First-principles data

tetragonal W2TeO9 in P4/mmm, #123, (001) biaxial strain, ε = +2% / GGA-PBEsol / cell volume per atom 14.2 Å³/atom
tetragonal BiTaK2S6 in P4/mmm, #123 / LDA / cell volume per atom 25.0 Å³/atom
monoclinic Al4Cu3NiTi4 in Pm, #6, (001) biaxial strain, ε = -1.5% / PET-OMat-S (machine-learned potential) / cell volume per atom 14.2 Å³/atom
β-PbO2 in P42/mnm, #136 / LDA / cell volume per atom 14.3 Å³/atom [expt.: volume = 13.88 Å³/atom (diffraction)]
orthorhombic TaScO4 in Cmc21, #36 / MACE-MPA-0+D3(BJ) (machine-learned potential) / cell volume per atom 12.8 Å³/atom
monoclinic Pt3IrSi4 in Pm, #6, (010) biaxial strain, ε = +1.2% / GGA-PBE / cell volume per atom 15.2 Å³/atom
monoclinic HgCd2F6 in C2/m, #12 / LDA / cell volume per atom 12.8 Å³/atom
cubic Ti2CaSrO6 in Fm-3m, #225 / r²SCAN / cell volume per atom 11.7 Å³/atom
tetragonal Ni8CO in P4/mmm, #123, uniaxial strain ∥ [001]: +3% / PET-OMat-S (machine-learned potential) / cell volume per atom 11.3 Å³/atom
tetragonal CoFeLa2Si2 in P-4m2, #115, (100) biaxial strain, ε = -1% / GGA-PBE / cell volume per atom 19.7 Å³/atom
orthorhombic Hf2SiRuN4 in Pmmm, #47 / PET-OMat-S (machine-learned potential) / cell volume per atom 10.7 Å³/atom
InGa3N4 in Cm / MACE-MPA-0 (machine-learned potential) / cell volume per atom 12.6 Å³/atom